First-principles data

Al2PAs (P-4m2); r²SCAN; volume 21.6 Å³/atom
monoclinic Pt3Si, -3% biaxial strain in the (100) plane, other dimensions held; r²SCAN+D3(BJ)-ATM; density of states within about 0.2 eV of the Fermi level 0.182 states/eV per atom; energy relative to the unstrained cell 48.11 meV/atom; mean in-plane stress, positive in tension -18.99 GPa
CdMgGe2O4 (Pmm2); rSCAN (remark: doubtful: it includes the strain energy of another functional's geometry); formation energy -1.45 eV/atom
GaBi (I4/m), at 4 GPa; r²SCAN; lattice constant a 11.05 Å; lattice constant c 3.186 Å; density 9.513 g/cm³; mean distance to the nearest neighbour 2.849 Å; shortest distance from Bi to its first shell of neighbours 2.939 Å; longest distance from Bi to its first shell of neighbours 3.763 Å
Zn4Co3Fe (P4/mmm), -3% biaxial strain in the (001) plane; r²SCAN (remark: doubtful: the run may have ended in a false, metastable or unconverged electronic or spin state); net magnetic moment 0.92 μB/atom
copper nitride (Pm-3m); GGA-PBEsol; volume 13.3 Å³/atom; vs experiment: volume 13.87 Å³/atom (diffraction)
Ga2B2As3Sb (P3m1), +2% biaxial strain in the (10-10) plane; TM; density of states within about 0.2 eV of the Fermi level 0.186 states/eV per atom
InGa3AsPSb2 (I212121); GW (G0W0@r²SCAN); calculated smallest direct gap 0.707 eV
BiNS2F6 (Cmmm), +1.5% shear strain between [100] and [010]; GW (G0W0@HSE06); calculated band gap 5.65 eV
C4H6Cl10Ge4 (P-1); HSE06+D3; lattice constant a 6.385 Å; lattice constant b 8.587 Å; lattice constant c 9.340 Å; density 2.336 g/cm³; mean distance to the nearest neighbour 1.669 Å
MgPd5 (C2/m); GGA-PBEsol; volume 14.8 Å³/atom
Al3In4Sb7 (R3m), +3% biaxial strain in the (0001) plane; MACE-MPA-0 (machine-learned potential); volume 34.8 Å³/atom